{"formula": "SrRuO3", "sg": "I4/mcm", "case": "Y substituting for Ru, 1 in 8", "xc": "GGA-PBEsol", "remark": "doubtful", "density of electronic states g(E) within roughly 0.4 eV on either side of the Fermi level [states/eV per atom]": 0.498, "spin polarization P close to the Fermi level [%]": -7.57, "net spin magnetic moment per cell [Bohr magnetons]": 9.971, "maximum site-projected spin moment [Bohr magnetons]": 1.277}
{"formula": "tetragonal Mg2Zn3Se5", "sg": "I-4m2", "xc": "GGA-PBEsol", "lowest optical phonon frequency at Γ (imaginary shown as negative) [1/cm]": 41.36}
{"formula": "pyrite-type ruthenium diselenide", "case": "(001) facet, 6.0 Å film", "xc": "HSE06@PBE", "EA [eV]": 4.10}
{"formula": "L12 TiPd3", "case": "(311) facet, 7.0 Å film", "xc": "HSE", "E_vac − EF [eV]": 4.36}
{"formula": "monoclinic BaPt2Sb2", "sg": "C2/m", "xc": "r²SCAN", "atomic volume [Å³/atom]": 24.4}
{"formula": "TaRu", "sg": "Cmmm", "xc": "r2SCAN+rVV10", "remark": "doubtful: it includes the strain energy of another functional's geometry", "heat of formation [eV/atom]": -0.36}
{"formula": "PrNiGe2", "sg": "Cmcm", "case": "(001) surface, 4.2 Å film", "xc": "optPBE-vdW", "remark": "doubtful", "density of electronic states g(E) within roughly 0.2 eV on either side of the Fermi level [states/eV per atom]": 2.271}
{"formula": "monoclinic MgAcGeBr", "sg": "C2/m", "xc": "v2-sregTM", "calculated VBM–CBM gap [eV]": 0.97}
{"formula": "monoclinic Ru17PtRh6", "sg": "C2", "xc": "TM", "density of electronic states g(E) within roughly 0.4 eV on either side of the Fermi level [states/eV per atom]": 0.966}
{"formula": "hexagonal LiBa2CuP2", "sg": "P-6m2", "case": "(11-20) facet, 4.3 Å film", "xc": "r²SCAN", "EA [eV]": 1.41}
{"formula": "monoclinic SnSi6CGe6", "sg": "Cm", "xc": "GGA-PBEsol", "density of electronic states g(E) within roughly 0.4 eV on either side of the Fermi level [states/eV per atom]": 0.096}
{"formula": "orthorhombic Sc2IrBiO8", "sg": "Cmmm", "case": "neutral oxygen vacancy (V_{O}) (next to 1 Bi, 1 Ir and 1 Sc), 24-atom cell, from the pure elements", "xc": "HSE", "remark": "not the ground state; doubtful: it includes the strain energy of another functional's geometry", "ΔEf [eV]": 2.58}
{"formula": "CoNi3Cu3", "sg": "Cm", "xc": "r²SCAN", "magnetization M [μB/atom]": 0.55}
{"formula": "cubic SrCa7", "sg": "Fm-3m", "xc": "WC", "density of electronic states g(E) within roughly 0.4 eV on either side of the Fermi level [states/eV per atom]": 1.241}
{"formula": "rhombohedral Ta4Ti3C7", "sg": "R3m", "case": "silver substituting for titanium (Ag_{Ti}) (site 3 of 3), 16.7% Ag", "xc": "r²SCAN", "volume change per atom [%]": 2.198}
{"formula": "trigonal RuRhCoAl3", "sg": "P3m1", "case": "(11-20) facet, 8.3 Å film", "xc": "MACE-MPA-0 (machine-learned potential)", "γ_surf [J m-2]": 2.12}
{"formula": "rhombohedral LaIr4Se8", "sg": "R-3m", "case": "chlorine substituting for selenium (Cl_{Se}) (site 1 of 2), 1 in 16", "xc": "GGA-PBEsol", "substitution energy [eV]": -0.49}
{"formula": "RuRh2Ga3", "sg": "P4/mmm", "xc": "GGA-PBEsol", "density of electronic states g(E) within roughly 0.2 eV on either side of the Fermi level [states/eV per atom]": 0.293, "shear modulus (VRH average) [GPa]": 95.06, "modulus of elasticity (Hill average) [GPa]": 249.0, "elastic constant C11 [GPa]": 342.3, "elastic constant C12 [GPa]": 157.7, "elastic constant C13 [GPa]": 154.1}
{"formula": "BaIn4Ga3", "sg": "P4/mmm", "case": "neutral Ga-on-In antisite, 32-atom cell, from the pure elements", "xc": "BEEF-vdW", "remark": "doubtful: it includes the strain energy of another functional's geometry", "ΔEf [eV]": -0.21}
{"formula": "monoclinic Al7P4As3", "sg": "Cm", "xc": "HSE", "calculated largest Eg near the Fermi energy [eV]": 2.128, "calculated HOMO-LUMO energy gap ΔEHL [eV]": 2.128}
{"formula": "A15 V3Ge", "case": "beryllium substituting for germanium (Be_{Ge}), 1 in 8", "xc": "MACE-MPA-0 (machine-learned potential)", "substitution energy [eV]": 0.89}
{"formula": "monoclinic Sn2Si5C", "sg": "Pm", "xc": "r²SCAN", "atomic volume [Å³/atom]": 20.5}
{"formula": "Hf5S4Se6", "sg": "P-1", "xc": "rev-vdW-DF2", "calculated largest Eg near the Fermi energy [eV]": 0.494, "calculated HOMO-LUMO energy gap ΔEHL [eV]": 0.494, "expt.": "HfS0.8Se1.2 (alloy, CdI2-type layered hexagonal, P-3m1): band gap = 1.54 eV (300 K, optical absorption)"}
{"formula": "tetragonal Pd3Au", "sg": "I4/mmm", "xc": "r²SCAN", "density of electronic states g(E) within roughly 0.2 eV on either side of the Fermi level [states/eV per atom]": 1.526, "avg. Fermi velocity vF [10⁵ m/s]": 2.376}
{"formula": "tetragonal Ti2Fe", "sg": "I4/mmm", "case": "(110) facet, 10.4 Å film", "xc": "GGA-PBEsol", "E_vac − EF [eV]": 4.22}
{"formula": "TlF", "sg": "Pbcm", "case": "sheet, 1 layer", "xc": "HSE06@PBE", "E_vac − E_VBM [eV]": 6.56}
{"formula": "alpha-trizinc divanadate", "case": "titanium substituting for vanadium (Ti_{V}), 1 in 4", "xc": "GGA-PBEsol", "remark": "doubtful", "net spin magnetic moment per cell [Bohr magnetons]": 0.421, "maximum site-projected spin moment [Bohr magnetons]": 0.044}
{"formula": "TiNiC", "sg": "P-62m", "xc": "r2SCAN+rVV10", "density of electronic states g(E) within roughly 0.4 eV on either side of the Fermi level [states/eV per atom]": 0.476}
{"formula": "orthorhombic SiGeO4", "sg": "Cmmm", "xc": "GGA-PBEsol", "atomic volume [Å³/atom]": 8.6}
{"formula": "tetragonal Ta2MoZn", "sg": "P4/mmm", "case": "neutral zinc vacancy (V_{Zn}), 32-atom cell", "xc": "GGA-PBEsol", "density of electronic states g(E) within roughly 0.4 eV on either side of the Fermi level [states/eV per atom]": 0.556}
{"formula": "trigonal BaTiAs2O8", "sg": "P-3", "xc": "r²SCAN", "lattice parameter a [Å]": 5.101, "c-axis length [Å]": 7.661}
{"formula": "TiPtPdAu", "sg": "I-4m2", "case": "(100) surface, 7.9 Å film", "xc": "r²SCAN", "γ_surf [J m-2]": 2.05}